Calculated properties

crystal, symmetry, system, functional, volume [Å³/atom], experimental value
NaIrSe2, P-3m1, -, r²SCAN+rVV10, 20.2, -
K2TlBi, P63/mmc, -, DFT (PBE), 41.7, -
UMo2B6, Immm, no spin, r2SCAN meta-GGA, 10.1, -
ZnWO4, P63mc, -, DFT (PBE), 26.5, ZnWO4 (P2/c): volume = 11.03 Å³/atom (diffraction)
LiCuFe4O8, C2/m, -, r2SCAN meta-GGA, 10.0, -
CuNi2TeO6, P1, -, r2SCAN meta-GGA, 10.5, -
ZrCdAs2, P-4m2, -, r2SCAN meta-GGA, 28.4, -
BePO2F3, I212121, -, DFT (PBE), 17.5, -
Na2Fe5O8, P-4, -, r2SCAN meta-GGA, 13.3, -
La5Lu3Hf8O28, C2, -, r²SCANh, 13.8, -
BaSrFeO4, Aea2, -, r²SCAN+U, 14.2, -
Li4Ca5C2, I4/mmm, -, r²SCAN+rVV10, 24.4, -
tetragonal TlInSe2, I4/mcm, -, HSEsol, 27.3, volume = 27.77 Å³/atom (diffraction)
K3Cu8Se6, C2/m, -, r2SCAN meta-GGA, 20.2, "volume = 20.60 Å³/atom (293 K, diffraction)"
LiMnF3, R3, -, r2SCAN meta-GGA, 11.1, -
distorted rutile CrF2, P21/c, -, DFT (PBE), 13.9, volume = 12.96 Å³/atom (diffraction)
Cs2WBr6, Fm-3m, -, r²SCAN+rVV10, 33.6, volume = 34.34 Å³/atom (diffraction)
ScB, R-3m, -, DFT (PBE), 13.8, -
RbMn3CrO8, Cm, -, r²SCAN+rVV10, 10.6, -
NbVNi, Cmcm, -, DFT (PBE), 14.1, -
tetragonal Mo5Si3, I4/mcm, -, DFT (PBE), 14.4, volume = 14.17 Å³/atom (diffraction)
Bi2ThO4F2, I41/amd, -, r²SCAN+rVV10, 14.4, -
Na2BaW2O8, P-3, -, r2SCAN meta-GGA, 20.5, -
CeOsSi2, Immm, -, DFT (PBE), 18.5, -
Na4OBr2, I4/mmm, -, DFT (PBE), 22.4, volume = 21.77 Å³/atom (diffraction)
Li3BiS4, I-42m, -, r²SCANh, 22.4, -
KNiO2, Cmcm, -, r2SCAN meta-GGA, 17.2, -
RbPd3O6, Cm, -, HSE06+D3, 15.7, -
CsUF7, Pmmn, -, r2SCAN meta-GGA, 20.4, -
CoCrVO5, C2/c, -, r2SCAN meta-GGA, 11.4, -
Te3O8, C2, -, r²SCAN+rVV10, 13.1, -
Ti2CN, R-3m, -, r2SCAN meta-GGA, 9.8, -